According to SevenNet-0 (machine-learned potential), tetragonal NbO4Ti (P-4m2) has a formation energy from the elements of -2.65 eV per atom. According to PBE, tetragonal BaHf2O6Sn (P4/mmm) (at a pressure of 5 GPa) has a cell volume per atom of 14.2 Å3/atom. At the rev-vdW-DF2 level, a sheet of SnGeSeTe (+0.8% uniaxial strain along a shortest lattice vector) (remark: doubtful) shows an E_vac − E_CBM of 3.49 eV. At the SCAN level, monoclinic N3Ta5W (Cm) ((100)-plane biaxial strain: -2%) shows an electronic density of states near the Fermi level (within about 0.2 eV) of 0.406 states/eV per atom. Experimentally, SiO2 (P42/mnm) at ambient pressure has an optical gap of 8.75 eV (single crystal, 290 K, optical absorption threshold). At the GW (G0W0@PBE) level, tetragonal silica (I4_1/amd) (at a pressure of 9 GPa) shows a calculated direct band gap of 10.50 eV. According to SCAN, trigonal Al3AsP2 (P3m1) ((0001)-plane biaxial strain: +2.4%) has a hole effective mass (harmonic mean over directions) of 0.329 m_0, an energy relative to the unstrained structure of 14.09 meV per atom and a mean in-plane stress σ∥ (positive = tensile) of 4.317 GPa. According to PBEsol, Sr2PbSnO6 (P4/mmm) (at 2.5 GPa) has an a of 5.831 Å, a lattice parameter c of 4.123 Å, a D_calc of 7.072 g/cm³, a mean nearest-neighbour (NN) spacing of 2.210 Å and a ⟨d⟩ from the Pb site to its 6 NNs of 2.092 Å. According to PW91, orthorhombic CO6Si2 (C222) (remark: doubtful) has a hole effective mass (harmonic mean over directions) of 2.475 m_0.